Formula; Symmetry; System; experiment; Theory; Remark; Result
Sn2ZrS3Se3; -; two-dimensional (2D) nanosheet; -; r²SCAN; -; mh* (harmonic average over directions) 0.272 m₀
27R-silicon carbide; R3m; uniaxially strained by +0.75% along [1-100]; unstrained SiC (27-layer polytype, R3m): volume 10.34 Å³/atom (diffraction); Tersoff (force field); -; cell volume per atom 10.4 Å^3/atom
Ga3AuSm; I-4m2; -; -; GGA-PBE; -; "D_calc 8.960 g/cm^3; average nearest-neighbour interatomic distance 2.709 Å; cell length a 4.365 Å; c-axis lattice parameter 10.83 Å; Au-site bond length averaged over the 4 nearest neighbours 2.629 Å"
GeBi2Se4; -; two-dimensional (2D) nanosheet; -; GGA-PBEsol; doubtful; work function Φ 4.86 eV
Ag3Li; Pm-3m; -; -; GGA-PBEsol; without LO-TO splitting; highest Γ-point phonon frequency 310 cm^-1
Hf2SrPbO6; Fm-3m; -; -; GGA-PBEsol; -; relative energy vs. the P4/mmm polymorph -0.12 meV atom⁻¹
Sn2CdCa; P4/mmm; -1.2% (001) biaxial strain; -; RPBE; -; density of states N(E) averaged over approximately EF ± 0.2 eV 0.413 states/eV per atom
terbium monotelluride; P-6m2; -; TbTe (Fm-3m): formation enthalpy -340 kJ/mol (powder, 298 K, EMF of concentration cells); SevenNet-l3i5 (machine-learned potential); -; ΔHf -1.33 eV atom⁻¹
1T-tantalum disulfide; -; uniaxially strained by +1% along [1-100]; unstrained TaS2 (Fmm2): volume 35.06 Å³/atom (diffraction); LDA; -; cell volume per atom 17.8 Å^3/atom
SnCaCu2Se4; I-42m; -; -; GGA-PBEsol; -; electron band mass 0.08 m₀
WGeSi2O8; C2/m; uniaxially strained by +0.5% along [010]; -; PET-OMat-S (machine-learned potential); -; "elastic strain energy 0.287 meV atom⁻¹; longitudinal stress in uniaxial tension (+) or compression (−) 1.984 GPa"
Co3Zr2Ba2O8; I4/mmm; -; -; GGA-PBE; -; total magnetic moment per atom 0.25 μB per atom
Ir11Ni; P-6m2; -; -; GGA-PBEsol; -; cell volume per atom 13.8 Å^3/atom
MnFePtNi9; P4mm; +2% biaxial strain in the (110) plane; -; GGA-PBEsol; -; "density of states N(E) averaged over approximately EF ± 0.4 eV 1.173 states/eV per atom; spin polarization ratio near the Fermi energy -42.23 %; maximum spin magnetic moment on a single atom 3.332 Bohr magnetons"
Al3AsSb2; P3m1; -3% biaxial strain in the (10-10) plane, other dimensions held; -; PET-OMAD-S (machine-learned potential); -; "elastic strain energy 21.36 meV atom⁻¹; mean in-plane normal stress in the tension-positive convention -4.497 GPa"
CuCaOSe; Pmmm; -; -; PBE+D4; -; lowest optical phonon frequency at Γ (imaginary shown as negative) -160.7 cm^-1
FeHf4P; P4/mcc; -; -; GGA-PBE; -; cell volume per atom 18.2 Å^3/atom
PtNbSe2Te2; P2/m; -; -; PBE+D3(BJ); -; Nb-site bond length averaged over the 6 nearest neighbours 2.727 Å
Sn2SeCTe5; P3m1; on the lattice of Ge2SeCTe5; -; rev-vdW-DF2; doubtful; density of states N(E) averaged over approximately EF ± 0.2 eV 0.243 states/eV per atom
Si3C2; Imm2; pressurized to 10 GPa; -; GFN1-xTB (tight binding); -; density of states N(E) averaged over approximately EF ± 0.2 eV 0.251 states/eV per atom
CuAlI4; -; sheet, -0.5% biaxial strain in its plane; -; GGA-PBE; -; lowest optical phonon frequency at Γ (imaginary shown as negative) -30.78 cm^-1
Al2Sc2YN5; R3m; -; -; GGA-PBE; doubtful: the gap is so narrow that the bands may be inverted; electron band mass 0.31 m₀
Al2B2N3Sb; P3m1; pressurized to 15 GPa; -; RPBE; -; computed band gap 0.00 eV
Zr4HfO10; R-3m; pressurized to 5 GPa; -; r²SCAN; -; electron band mass 0.91 m₀